Crystal	Space group	experiment	Method	Result
KIF4	Pm-3m	-	GGA-PBE	total magnetic moment per atom 0.00 Bohr magnetons per atom
Zr2Ge2N5	P-3m1	-	r²SCAN	atomic volume 12.2 Å3/atom
CaRuAl2	Cmcm	-	r²SCAN	formation enthalpy -0.44 eV per atom
TbMnWO6	P2_1	-	r2SCAN+U	atomic volume 12.2 Å3/atom
CoO(OH)	R3m	-	r2SCAN+U	bulk modulus K 151 GPa
PdIBr	Pc	-	r2SCAN+rVV10	formation enthalpy -0.31 eV per atom
Pd7Pt2Pb	Cmmm	-	GGA-PBE	atomic volume 16.1 Å3/atom
YMn2Ge2	I4/mmm	-	r²SCAN	E 130 GPa
LaLuO2F2	P2/c	-	DD-r2SCANH with spin-orbit coupling	DD-r²SCANH Eg(min. direct) − Eg(fundamental) 0.00 eV
Eu2HfO4	P2_1/c	-	r²SCAN	largest atomic magnetic moment 6.65 Bohr magnetons; magnetic polarization J 1.56 T; energy of the lowest non-ferromagnetic order relative to the ferromagnetic state 3 meV per magnetic atom
CsCrBr2Cl	P4/mbm	-	r2SCAN+U+rVV10	D_calc 4.34 g cm⁻³; signed distance to the hull of all other phases (positive above) 19 meV atom⁻¹
AlP	R3m	-	r²SCAN	atomic volume 20.6 Å3/atom
KAu2BiP2	C2/c	-	r2SCAN+rVV10	atomic volume 24.7 Å3/atom
TiCo2Si3	P6/mmm	-	r²SCAN	formation enthalpy -0.37 eV per atom
rock-salt EuS	-	-	r2SCAN+U, with Eu²⁺ and U = 5 eV	r2SCAN+U bandgap with 4f electrons treated as valence 0.55 eV
MnClF	Pmn2_1	-	r2SCAN+U+rVV10	maximum altermagnetic splitting ΔE_max 0.27 eV; mean altermagnetic band splitting 0.054 eV; energy of the lowest non-altermagnetic order relative to the lowest altermagnetic order 3.6 meV per magnetic atom
TlPtO3	Fd-3m	-	r²SCAN	atomic volume 13.4 Å3/atom
PdGeS	P2_13	-	r2SCAN+rVV10	formation enthalpy -0.49 eV per atom
alpha-MgSO4	-	-	G0W0 from r2SCAN, before the exciton	computed fundamental gap from G0W0 without electron–hole interaction 9.69 eV
Sr2MnScO6	Fm-3m	-	r²SCAN	total magnetic moment per atom 0.36 Bohr magnetons per atom
AgCrSe2	R3m	volume = 20.74 Å³/atom (300 K, diffraction)	GGA-PBE	atomic volume 21.4 Å3/atom
Ti3Ni3BeP2	P-62m	-	r²SCAN	atomic volume 12.0 Å3/atom
Y8Ge3I8	R-3m	-	r2SCAN+rVV10	D_calc 5.10 g cm⁻³; signed distance to the hull of all other phases (positive above) 37 meV atom⁻¹; cohesive energy per atom 4.43 eV per atom; electronic DOS g(EF) 0.44 per eV per atom
Tl2Ca4O5	P-3m1	-	r2SCAN+rVV10	D_calc 6.14 g cm⁻³; signed distance to the hull of all other phases (positive above) 1 meV atom⁻¹; cohesive energy per atom 5.11 eV per atom